Q: What does optB88-vdW give for MgCdHg2S4 (Pm)?
A: The volume is 26 Å³/atom.

Q: What does DFT (PBEsol) give for Co2Fe (C2/c) (uniaxially strained by +1.2% along [010])?
A: The magnetic moment per atom is 1.9 μB per atom.

Q: What does MS-PBEl give for Ni3In (I4/mmm)?
A: The volume is 13 Å³/atom.

Q: What does HSE06+D3(BJ) give for InS (R3m) (-3.6% (0001) biaxial strain, out-of-plane dimension fixed)?
A: The calculated bandgap is 2.3 eV.
Experimentally, unstrained InS (β, orthorhombic, Pnnm) has a band gap of 2.07 eV (indirect).

Task: estimate the HSE06+D3(BJ) result for Ga3Al3Te2SeS3 (P31m).
Answer: ΔH_f -0.7 eV/atom

Task: estimate the DFT (PBEsol) result for Ba2SrCaBi2Br2 (R3m).
Answer: static relative permittivity 12

Task: estimate the DFT (PBEsol) result for ZrFe2Si2 (I4/mmm) (on the lattice of GdFe2Si2).
Answer: lowest ω_opt(Γ) (< 0 if imaginary) 124.4 1/cm

Task: estimate the r2SCAN meta-GGA result for Mg2YSnN (P4/mmm).
Answer: B_0 89 GPa

Q: What does DFT (PBEsol) give for Nb3Mo4 (R3m)?
A: The N(E) within ~0.2 eV of E_F is 0.539 states/eV per atom, the VRH shear modulus G is 98.06 GPa, the VRH-averaged elastic modulus E is 258.8 GPa, the elastic modulus C11 is 362.6 GPa, the elastic modulus C12 is 167.0 GPa and the elastic modulus C13 is 189.7 GPa.

Q: What does r2SCAN meta-GGA give for Ti2V2NiZn (I-4m2) (remark: doubtful: the cell and its end members may not have kept one structure)?
A: The ΔE_mix vs. P4/mmm Ti4NiZn and P4/mmm V4NiZn is 88.19 meV per atom.

Q: What does r2SCAN meta-GGA give for RbCO3 (R-3c) (-3.6% biaxial strain parallel to (11-20)) (remark: doubtful: the average over energy may be far from the value at the Fermi level itself, and can even change the other way)?
A: The N(E) within ~0.2 eV of E_F is 1.100 states/eV per atom.

Task: estimate the HSE06 hybrid DFT result for Y3Sc2InN6 (C2/m).
Answer: volume 13 Å³/atom

Q: What does SOGGA give for Zr2CrFe3 (R-3m) (remark: not the ground state)?
A: The N(E) within ~0.4 eV of E_F is 1.178 states/eV per atom, the degree of spin polarisation around E_F is -15.40 % and the maximum site-projected spin moment is 0.796 μB.

Task: estimate the DFT (PBEsol) result for Hf2Ge (I4/mcm) (uniaxially strained by -0.5% along [110]).
Answer: volume 19 Å³/atom

Task: estimate the DFT (PBEsol) result for Au3In (P6_3/mmc).
Answer: volume 18 Å³/atom
As measured, Au3In (Pmmn) has a volume of 17.98 Å³/atom (diffraction).

Task: estimate the r2SCAN+SOC result for ScZrZn4Ga2 (P-6m2).
Answer: N(E) within ~0.2 eV of E_F 0.481 states/eV per atom